{"compound": "InTe-II", "system": "uniaxially strained by +2.4% along [111]", "method": "DFT (PBEsol)", "volume [Å³/atom]": 29.1, "observed": "unstrained InTe (Fm-3m): volume = 29.22 Å³/atom (diffraction)"}
{"compound": "CrN₄TiW₂", "space_group": "P6̄m2, No. 187", "method": "r2SCAN meta-GGA", "density of states within about 0.4 eV of the Fermi level [states/eV per atom]": 0.468, "energy relative to the P3m1 order with 9% unlike pairs [meV/atom]": -110.7}
{"compound": "LiNbCoAl", "space_group": "F-43m", "method": "PET-OMat-S (machine-learned potential)", "remark": "without LO-TO splitting", "highest zone-center phonon frequency [cm-1]": 480}
{"compound": "CdSe₄Zn", "space_group": "P2₁/c, No. 14", "system": "+6.75% [001]/[010] shear strain", "method": "r2SCAN meta-GGA", "hole mass (harmonic mean over directions) [m_e]": 0.413, "energy relative to the unstrained cell [meV/atom]": 10.20, "shear stress [GPa]": 2.127}
{"compound": "O₂Sn", "space_group": "Pbca, No. 61", "method": "TPSS", "volume [Å³/atom]": 13.1, "observed": "O2Sn (P42/mnm): volume = 11.91 Å³/atom (diffraction)"}
{"compound": "NbRh₂Zr₂", "space_group": "Immm, No. 71", "method": "PET-OMat-S (machine-learned potential)", "bulk modulus [GPa]": 155}
{"compound": "Ag₂InSbSe₄", "space_group": "Ama2, No. 40", "method": "B1WC", "remark": "doubtful: it includes the strain energy of another functional's geometry", "energy relative to the I-4 order [meV/atom]": -7.628}
{"compound": "Cr₂GeMo", "space_group": "Ama2, No. 40", "system": "external pressure of 9 GPa", "method": "r2SCAN meta-GGA", "volume [Å³/atom]": 12.5}